At the r2SCAN level, orthorhombic CrLi$_{2}$O$_{4}$ (Cmcm) shows a mean atomic volume of 10.7 Å3/atom. In experiments on CrLi2O4 (R-3), the volume is 12.68 Å³/atom (diffraction).
At the MACE-MPA-0 (machine-learned potential) level, orthorhombic O$_{4}$SiZr (Cmmm) shows a mean atomic volume of 10.5 Å3/atom. In experiments on O4SiZr (I41/amd), the volume is 10.93 Å³/atom (diffraction).
According to SevenNet-0 (machine-learned potential), rhombohedral MnOSSr (R3m) (under 4 GPa) has a mean atomic volume of 17.3 Å3/atom.
At the PBE level, triclinic O$_{3}$W (P1) shows a mean atomic volume of 16.3 Å3/atom. Experiment gives O3W (P21/c) a volume of 13.22 Å³/atom (diffraction).
According to MACE-MPA-0 (machine-learned potential), orthorhombic Cl$_{3}$CsCu (C222$_{1}$) has a mean atomic volume of 30.1 Å3/atom. In the lab, Cl3CsCu (P6122) shows a volume of 26.94 Å³/atom (diffraction).
At the MACE-MPA-0 (machine-learned potential) level, BiSbO4 (Cmmm) shows a mean atomic volume of 14.7 Å3/atom. Measurements on BiSbO4 (C2/c) find a volume of 12.86 Å³/atom (293 K, diffraction).
At the GFN1-xTB (tight binding) level, rhombohedral C (R$\bar{3}$m) (biaxial ε$_{∥}$ = -2%, (0001) plane) shows a mean atomic volume of 8.3 Å3/atom. As measured, unstrained C (Fd-3m) has a volume of 5.67 Å³/atom (diffraction).
At the PBEsol level, BaCrSb2 (I4/mmm) (-1.6% uniaxial strain along [001]) shows a mean atomic volume of 28.6 Å3/atom.